First-principles data

* monoclinic FeRbTe$_2$ (C2/c, #15), on the lattice of KFeTe2: DFT-PBE largest on-site spin moment 2.860 μ_B
* tetragonal Ge$_2$SnV (P$\bar{4}$m2, #115): DFT-HSE06 largest on-site spin moment 1.500 μ_B
* orthorhombic manganese(II) selenate (Cmcm, #63), spins ferromagnetic: LDA+U largest on-site spin moment 4.601 μ_B; vs observed: MnSeO4 (α, NiSO4 type, Cmcm): ordered moment = 4.76 μB (for Mn, 5 K, neutron diffraction)
* olivine lithium iron(II) arsenate (Pnma, #62): DFT-PBEsol (remark: not the ground state) largest on-site spin moment 3.585 μ_B
* tetragonal CrO$_4$RhZn (P4$_3$22, #95): PBE+U largest on-site spin moment 2.940 μ_B
* orthorhombic ordered Ba$_{0.5}$Sr$_{0.5}$Fe$_2$Se$_3$ (Amm2, #38), spins ferromagnetic: DFT-HSE06 largest on-site spin moment 3.469 μ_B
* tetragonal Li$_2$O$_{13}$Sr$_3$V$_4$ (I4/mmm, #139): PBE+U largest on-site spin moment 0.860 μ_B
* cubic AuMn$_4$Ni$_3$O$_{12}$ (Im$\bar{3}$, #204): DFT-r2SCAN largest on-site spin moment 3.120 μ_B
* Na2Mn2AsSb (P4mm), -1.5% biaxial strain in the (001) plane: DFT-PBEsol largest on-site spin moment 3.387 μ_B, strain energy 2.397 meV per atom, average in-plane normal stress (+ tensile, − compressive) -1.184 GPa
* tetragonal Co$_2$Ge$_2$Th (P4/nmm, #129), spins alternating (110) planes: DFT-PBEsol (remark: doubtful) largest on-site spin moment 0.223 μ_B
* rhombohedral B$_6$CdEu$_2$O$_{12}$ (R$\bar{3}$, #148): PBE+U largest on-site spin moment 6.740 μ_B
* Co2RhNiP2 (P-62m): DFT-r2SCAN largest on-site spin moment 0.922 μ_B
* Rb2KCrF6 (Fm-3m): DFT (LDA) largest on-site spin moment 2.934 μ_B
* chromium(III) oxide chloride, 2D form, +1.6% biaxial strain in its plane: revPBE largest on-site spin moment 3.079 μ_B
* cubic tricobalt tetraoxide (Fd$\bar{3}$m, #227): DFT-PBEsol (remark: not the ground state) largest on-site spin moment 2.099 μ_B; vs observed: ordered moment = 3.02 μB (normal spinel, for Co)
* tetragonal AsCsMn (P4/nmm, #129): DFT-PBEsol largest on-site spin moment 3.274 μ_B
* cubic F$_4$InTi (P$\bar{4}$3m, #215): DFT-PBEsol largest on-site spin moment 0.641 μ_B
* tetragonal CrF$_7$K$_3$ (P4/mbm, #127): PBE+U largest on-site spin moment 2.000 μ_B
* GdAgTi2O6 (Pmc21): PBE+U largest on-site spin moment 6.840 μ_B
* NaMnO2 (P-1): LDA+U largest on-site spin moment 3.692 μ_B; vs observed: ordered moment = 2.92 μB (for Mn, neutron powder diffraction)
* CrVO4-type O$_4$PV: DFT-r2SCAN (remark: not the ground state) largest on-site spin moment 1.892 μ_B; vs observed: ordered moment = 0.8 μB (for V, at 2 K, by neutron diffraction, on a powder)
* MnGeO3 (R3c), -3.6% biaxial strain in the (0001) plane, other dimensions held: DFT (LDA) largest on-site spin moment 4.677 μ_B; vs observed: unstrained MnGeO3 (orthorhombic, Pbca): ordered moment = 4.27 μB (for Mn, 1.1 K, Mn II site)
* monoclinic MnSe$_2$Zn (C2/m, #12), +2% biaxial strain in the (001) plane: DFT (LDA) largest on-site spin moment 4.450 μ_B
* tetragonal HfO$_8$V$_3$ (P$\bar{4}$m2, #115): DFT-PBE (remark: doubtful) largest on-site spin moment 1.112 μ_B